Calculated properties

compound & symmetry & system & expt. & method & remark & result \\
\hline
cubic Y$_{4}$MgZnSe$_{8}$ & F$\bar{4}$3m & at a pressure of 1 GPa & - & MACE-MPA-0+D3(BJ) (machine-learned potential) & - & mean atomic volume 26.6 Å³ per atom \\
rhombohedral Ti$_{2}$CNb & R$\bar{3}$m & at a pressure of 2 GPa & - & DFT-PBE & - & unit cell dimension a 2.996 Å; c 22.01 Å; crystal density 5.843 g/cc; average nearest-neighbour interatomic distance 2.328 Å; avg. NN distance at the Nb site (12 neighbors) 3.005 Å \\
tetragonal In$_{5}$AlP$_{6}$ & P$\bar{4}$m2 & +2.4% [001] uniaxial strain, lateral dimensions fixed & - & GFN1-xTB (tight binding) & - & E$_{strained}$ − E$_{unstrained}$ 4.019 meV per atom; longitudinal stress in uniaxial tension (+) or compression (−) 2.074 GPa \\
ZrSnS$_{2}$Se$_{2}$ & - & two-dimensional (2D) nanosheet & - & DFT (LDA) & - & work function Φ 6.34 eV \\
trigonal TiMoS$_{2}$Te$_{2}$ & P3m1 & - & - & r2SCAN+D3(BJ) & - & density of states within about 0.2 eV of the Fermi energy 0.285 states/eV per atom \\
β-SiC & - & (001) biaxial strain, ε = +1.5% & unstrained SiC (3C, F-43m): density 3.2 g/cm³ (300 K) & DFT-PBEsol & - & crystal density 3.155 g/cc; average nearest-neighbour interatomic distance 1.900 Å; minimum distance from C to its nearest neighbors 1.900 Å; longest C bond length in the first coordination shell 1.900 Å; out-of-plane strain normal to (001) -1.077 % \\
MnAuAl4 & I422 & - & - & DFT-PBE & - & mean atomic volume 16.4 Å³ per atom \\
orthorhombic PtCuAl$_{4}$ & Cmmm & at a pressure of 3 GPa & - & EAM (force field) & - & mean atomic volume 16.7 Å³ per atom \\
orthorhombic AuPb$_{4}$ & Ccce & - & - & DFT-PBEsol & - & unit cell dimension a 6.902 Å; b lattice parameter 12.07 Å; c 6.775 Å; crystal density 12.07 g/cc; average nearest-neighbour interatomic distance 2.936 Å; minimum distance from Au to its nearest neighbors 2.936 Å \\
GeSi2 & I-4m2 & +1% uniaxial strain along [001] & - & Tersoff (force field) & without LO-TO splitting & highest optical phonon frequency at Γ 511 cm-1 \\
tetragonal PtAl$_{4}$ & I4/m & - & - & EAM (force field) & - & bulk elastic modulus 141 GPa \\
monoclinic Zn$_{3}$SiGe$_{2}$N$_{6}$ & C2/m & - & - & DFT-PBEsol & - & theoretical minimum direct energy gap 1.092 eV \\
orthorhombic tridymite (SiO$_{2}$) & C222$_{1}$ & uniaxially strained by +1.5% along [010] & unstrained SiO2 (C2221): volume 15.08 Å³/atom (diffraction) & CHGNet 0.3.0 (machine-learned potential) & - & mean atomic volume 16.0 Å³ per atom \\
wurtzite GaN & P63mc & started as wurtzite & - & vdW-DF-cx & doubtful: it includes the strain energy of another functional's geometry & relative total energy (P63mc phase taken as zero) -256.0 meV per atom \\
rhombohedral ReSSe & R3m & same cell size and shape as WSSe & - & r2SCAN+rVV10 & - & density of states within about 0.2 eV of the Fermi energy 0.881 states/eV per atom; mean Fermi speed 2.681 10⁵ m/s \\
lonsdaleite Ge & - & - & Ge (P63/mmc): a = 3.986, c = 6.577 Å (nanostructure, synchrotron X-ray diffraction); Ge (diamond, Fd-3m): density 5.32 g/cm³ (298 K) & DFT-PBEsol & - & unit cell dimension a 3.996 Å; c 6.582 Å; crystal density 5.299 g/cc; average nearest-neighbour interatomic distance 2.451 Å \\
V4CN3 & Cmmm & - & - & DFT-PBE & - & enthalpy of formation -0.89 eV/atom \\
orthorhombic CoPtNi$_{2}$ & Cmmm & - & - & WC & - & density of states within about 0.2 eV of the Fermi energy 1.360 states/eV per atom; mean Fermi speed 2.532 10⁵ m/s; spin polarization around the Fermi energy -70.22 %; highest spin magnetic moment among all atomic sites 1.845 μB \\
cubic Ag$_{2}$O & - & - & - & PBE+D3(BJ) & - & elastic modulus C$_{11}$ 76.72 GPa; elastic modulus C$_{12}$ 77.06 GPa; elastic modulus C$_{44}$ -1.78 GPa \\
FeNi & Pm-3m & - & FeNi (P4/mmm): volume 11.49 Å³/atom (diffraction) & DFT-PBE & - & mean atomic volume 11.7 Å³ per atom \\
tetragonal Sr$_{2}$TiVO$_{6}$ & P4/mmm & - & - & DFT-PBEsol & - & density of states within about 0.2 eV of the Fermi energy 0.257 states/eV per atom; spin polarization around the Fermi energy 34.97 %; highest spin magnetic moment among all atomic sites 0.499 μB \\
hexagonal Al$_{6}$N$_{5}$P & P$\bar{6}$m2 & - & - & PBE+D3(BJ) & - & theoretical band gap 1.24 eV \\
elpasolite Cs$_{2}$LiLaBr$_{6}$ & Fm$\bar{3}$m & - & - & BLYP & - & theoretical band gap 3.46 eV \\
SnSiS$_{2}$Se$_{2}$ & - & two-dimensional (2D) nanosheet, biaxially strained in plane by +6% & - & DFT-PBEsol & - & theoretical minimum direct energy gap 0.559 eV \\